First-principles data

According to r2SCAN, AuIrO4 in P42/m, tetragonal has a mass density of 8.24 g/cm^3, an energy relative to the most stable decomposition products of 126 meV/atom, a cohesive energy of 4.06 eV atom⁻¹ and a total DOS at the Fermi energy of 0.19 per eV per atom.

According to r2SCAN+rVV10, B24As3P in R3m has a magnetic moment per atom of 0.00 μB/atom.

According to r2SCAN, Co2IrSn in F-43m has a largest site-resolved magnetic moment of 1.90 μ_B, a spontaneous magnetization of 0.71 T and an absolute DOS spin polarization at EF of 41 %.

At the r2SCAN+U level, CaYNiF7 in Pnma shows a heat of formation of -3.70 eV atom⁻¹.

At the r2SCAN level, B2FeMo2 in P-6m2, hexagonal shows a magnetic moment per atom of 0.00 μB/atom.

At the r2SCAN level, HgPbPd2 in Fm-3m, cubic shows an average volume per atom of 18.8 Å³/atom.

According to r2SCAN, BrCl10Cs4ISb2(101) surface in P4mm, tetragonal (differently terminated) has an E_surf of 0.13 J/m2.

At the r2SCAN level, GaO3Sn in R-3, rhombohedral shows an average volume per atom of 10.8 Å³/atom.

At the r2SCAN+U level, CuFeO2 in Amm2 shows a largest site-resolved magnetic moment of 3.76 μ_B, a spontaneous magnetization of 0.00 T and a ferromagnetic stabilization energy relative to the lowest competing magnetic order of -121 meV per magnetic atom. Experimentally, CuFeO2 (delafossite, rhombohedral, R-3m) has a saturation moment per atom of 1.25 μB (powder, in a saturating field, 8 K, pulsed-field magnetization). Experimentally, CuFeO2 (R-3m) has an ordered moment of 4.4 μB (for Fe, by neutron diffraction).

According to r2SCAN, Be4IrLu in F-43m, cubic has a heat of formation of -0.52 eV atom⁻¹.

At the G₀W₀@HSE06 level, Cd2Na6O8 in R3m, rhombohedral shows a minimum direct energy gap Eg from HSE06-based G₀W₀ of 3.28 eV and an Eg^dir − Eg (HSE06+G0W0) of 0.00 eV.

According to r2SCAN, CuFeGa in Cmcm, orthorhombic has a bulk modulus B of 141 GPa.